Simulation summary

At the DD-r2SCANH with spin-orbit coupling level, double perovskite Sr2LuNbO6 shows a calculated Eg of 5.73 eV.

At the derived from the RPA on formation and cohesion (on PBEsol's orbitals) level, LiNbN2 (I41/amd) shows a RPA formation energy per N atom of -1.88 eV.

At the DFT (r2SCAN) level, Co4Be3Si (Im-3m) shows a bulk modulus B of 234 GPa.

At the r2SCAN+U level, ScCrVO7 (P1) (element: Li) shows an average binding energy Eb of Li in the voids of the host lattice of 3.53 eV atom⁻¹, an average Li insertion potential vs. Li metal of 3.53 V, a volumetric swelling on lithium uptake of -3.6 %, a lithium uptake in atoms per formula unit of 1 and an energy above competing phases after full Li insertion of 69 meV atom⁻¹.

At the DFT (r2SCAN) level, Cs4MoO4(O2) (C2) shows a calculated Eg of 1.63 eV.

At the DFT-PBE level, Hg3TeCl4 (P3) shows a formation energy from the elements of -0.56 eV atom⁻¹.

At the DFT (r2SCAN) level, HfPtGa (F-43m) shows a magnetic moment of 0.24 Bohr magnetons per atom.

According to r2SCAN+U, MnPd2F6 (Aea2) has a formation energy from the elements of -1.92 eV atom⁻¹.

At the PBE+U linear response, Monte Carlo level, TaVO4 (I41md) (transition: Curie) shows a Curie temperature from linear response of 65 K.

At the DFT-PBE level, BaSrMg2Ge2 (Pmn21) shows a volume of 27.6 Å^3/atom.

At the DFT-PBE level, TbCr2B6 (Immm) (remark: 4f moments left out) shows a magnetic moment of 0.00 Bohr magnetons per atom.

According to DFT (r2SCAN), ilmenite MgTiO3 (0001) has a specific surface energy of 1.21 J/m2.

At the DFT (r2SCAN) level, CuBeScTe3 (R3m) shows a calculated Eg of 0.47 eV.

According to r2SCAN+rVV10, MoOCl3 (P21/c) has a formation energy from the elements of -1.42 eV atom⁻¹. Measurements on MoOCl3 (phase not stated) find a formation enthalpy of -623.08 kJ/mol.

At the r2SCAN+U level, CaMn4O8 (P-1) shows a site magnetic moment (max.) of 3.34 Bohr magnetons, a magnetisation μ0M of 0.00 T and a lowest energy among non-FM spin configurations, referenced to FM of -14 meV per magnetic atom.

At the DFT (r2SCAN) level, Lu3B2C3 (Cmcm) shows a magnetic moment of 0.00 Bohr magnetons per atom.

According to DFT (r2SCAN), HfTiGe (I4/mmm) has a site magnetic moment (max.) of 0.71 Bohr magnetons, a magnetisation μ0M of 0.00 T, a Fermi-level spin polarization magnitude of 0.0 % and a lowest energy among non-FM spin configurations, referenced to FM of -10 meV per magnetic atom.

At the r2SCAN+rVV10 level, chalcopyrite CuInS2 shows a volume of 20.9 Å^3/atom. When it is measured, the volume is 21.04 Å³/atom (diffraction).

According to DFT-PBE, MnFeCoRh (F-43m) has a volume of 12.9 Å^3/atom.

At the hybrid DFT (HSE06) level, KLuZnSe3 (Cmcm) shows a calculated Eg of 3.06 eV.

According to r2SCAN+U, Li11Mn2Rh7O20 (P-1) (remark: the magnetic order is undecided) has a site magnetic moment (max.) of 2.67 Bohr magnetons, a magnetisation μ0M of 0.00 T and a lowest energy among non-FM spin configurations, referenced to FM of -1 meV per magnetic atom.

According to DFT-PBE, rhombohedral GaV4S8 has a calculated direct gap Eg^dir of 0.24 eV. As measured, it has a band gap of 0.34 eV (rhombohedral lacunar spinel, single crystal, 10 K, infrared reflectivity).

According to DFT (r2SCAN), KMnN2 (Pnma) has a formation energy from the elements of -0.34 eV atom⁻¹.

According to DFT (r2SCAN), Li3TcO5 (Cc) has a volume of 11.2 Å^3/atom.